{"formula": "LiNiPO4", "sg": "Pnma", "xc": "r2SCAN", "remark": "with HSE06's ε∞", "highest zone-center phonon frequency with LO-TO splitting [cm^-1]": 1178}
{"formula": "cesium erbium zinc telluride CsErZnTe3", "sg": "Cmcm, No. 63", "experiment": "a = 4.36, b = 16.706, c = 11.534 Å (153 K, diffraction, on the paper's own axes)", "xc": "r2SCAN", "lattice constant a [angstrom]": 4.389, "unit cell dimension b [angstrom]": 17.109, "lattice parameter c [angstrom]": 11.624}
{"formula": "vuorelainenite (MnV2O4)", "experiment": "a = 8.522 Å (cubic spinel, 298 K)", "xc": "LAK", "lattice constant a [angstrom]": 8.577}
{"formula": "B1 calcium monotelluride", "experiment": "volume = 31.93 Å³/atom (diffraction)", "xc": "r2SCAN0", "volume per atom [Å³ per atom]": 32.5}
{"formula": "monoclinic CDP", "sg": "P21/m, No. 11", "xc": "RPBE", "calculated bandgap [eV]": 4.95}
{"formula": "beta-dibarium titanate", "experiment": "formation enthalpy = -2243 kJ/mol, or -3.321 eV per atom", "xc": "BLYP", "E_form [eV/atom]": -3.19}
{"formula": "orthorhombic antimony(III) selenide", "experiment": "highest zone-centre phonon = 213.3 cm⁻¹ (orthorhombic Pbnm, single crystal, Raman spectroscopy)", "xc": "vdW-DF3-opt2", "remark": "without LO-TO splitting", "highest phonon wavenumber at q = 0 (without LO–TO splitting) [cm^-1]": 211}
{"formula": "zincblende aluminium phosphide", "experiment": "bulk modulus = 95 GPa", "xc": "PET-OMAD, Reuss's bound at 300 K, on a structure that the potential relaxed and DFT didn't", "bulk modulus B0 [GPa]": 82}
{"formula": "PdSn2 intermetallic", "sg": "I41/acd, No. 142", "experiment": "formation enthalpy = -150 kJ/mol (at 300 K, by direct drop calorimetry)", "xc": "revPBE+D3", "E_form [eV/atom]": -0.39}
{"formula": "wurtzite GaN", "sg": "P63mc", "experiment": "zone-centre LO phonon = 734 cm⁻¹ (A1, Raman)", "xc": "r2SCAN+D3", "remark": "the highest of several in any direction", "Γ-point LO phonon wavenumber [cm^-1]": 746}
{"formula": "α-NbO2", "sg": "I41/a", "experiment": "shear modulus = 97.7 GPa (tetragonal, 298 K, Hill average from single-crystal constants, ultrasonic pulse), Poisson's ratio = 0.318 (tetragonal, 298 K, Hill average from single-crystal constants, ultrasonic pulse), C11 = 433 GPa (295 K, ultrasonic velocities), C12 = 93 GPa (low-temperature phase (distorted rutile), single crystal, low temperature), C13 = 171 GPa (low-temperature phase (distorted rutile), single crystal, low temperature)", "xc": "r2SCAN", "rigidity modulus μ of the isotropic aggregate [GPa]": 91.1, "isotropic modulus of elasticity E [GPa]": 242, "aggregate Poisson's ratio": 0.329, "elastic stiffness constant C11 [GPa]": 395, "elastic stiffness constant C12 [GPa]": 125, "elastic stiffness constant C13 [GPa]": 176}
{"formula": "yttrium iron boride Y2Fe14B", "sg": "P42/mnm, No. 136", "experiment": "saturation moment per atom = 1.74 μB (magnetisation measurement)", "xc": "BLYP", "total magnetic moment per atom [μB per atom]": 1.82}
{"formula": "CsSmGeSe4", "sg": "P212121, No. 19", "xc": "rev-vdW-DF2", "E_form [eV/atom]": -1.18}
{"formula": "arsenic(III) iodide", "sg": "R-3, No. 148", "case": "using the r2SCAN-rVV10 relaxed structure", "experiment": "band gap = 2.31 eV (90 K, indirect, optical absorption)", "xc": "HSE06 with spin-orbit coupling", "calculated bandgap [eV]": 2.44}
{"formula": "wurtzite-derived beryllium silicon nitride", "experiment": "volume = 8.36 Å³/atom (diffraction)", "xc": "revTPSS", "volume per atom [Å³ per atom]": 8.4}
{"formula": "zinc-blende CuCl", "sg": "F-43m", "experiment": "zone-centre LO phonon = 210 cm⁻¹ (from spacing of broad-band emission structure, low temperature, luminescence phonon structure)", "xc": "HSE06", "highest zone-center phonon frequency with LO-TO splitting [cm^-1]": 196, "Γ-point LO phonon wavenumber [cm^-1]": 196}